crystal, method, Reuss bulk modulus at 300 K by r2SCAN+U [GPa], measured
wolframite-type MgWO₄, "r²SCAN+U, Reuss's bound at 300 K", 141.9, "bulk modulus = 144 GPa (single crystal, high-pressure single-crystal diffraction of Macavei and Schulz)"